Within r²SCAN, platinum(II) sulfide (PtS) in P4_2/m is found to have a volume per atom of 17.2 Å³/atom. In the lab, PtS (P42/mmc) shows a volume of 18.36 Å³/atom (diffraction). Within r²SCAN, PuRu3B2 in P6/mmm (remark: doubtful) is found to have a stiffness matrix element C44 of 104.0 GPa, a polycrystalline Poisson's ratio ν (Hill average) of 0.304, a longitudinal wave speed c_L in a polycrystal of 5.552 km s⁻¹, a speed of sound (shear waves, polycrystal) of 2.948 km s⁻¹ and a θ_D from the mean sound velocity of 416.4 K. copper gallium oxide (CuGaO2) in C2 (ordered variant in I-4) was studied in r²SCAN (remark: doubtful: so small a gap may close between the k-points), where its calculated bandgap energy equals 0.03 eV. As measured, CuGaO2 (phase not stated) has an optical gap of 3.6 eV (direct absorption edge, at F and L points). Within mTASK, In2AlBSb4 in Amm2 is found to have a DOS within ~0.2 eV of E_F of 0.018 states/eV per atom. Fe2V3CGe3 in P63/mcm was studied in GGA-PBE, where its ΔE_f equals -0.31 eV per atom. Within r²SCAN, RbAuF6 in R-3m is found to have a volume per atom of 16.3 Å³/atom. Pb2GeSiP4 in I-4 was studied in HSE, where its calculated bandgap energy equals 0.36 eV. In3GaBi4 in R-3m was studied in MACE-MPA-0 (machine-learned potential), where its ΔE_f equals 0.07 eV per atom.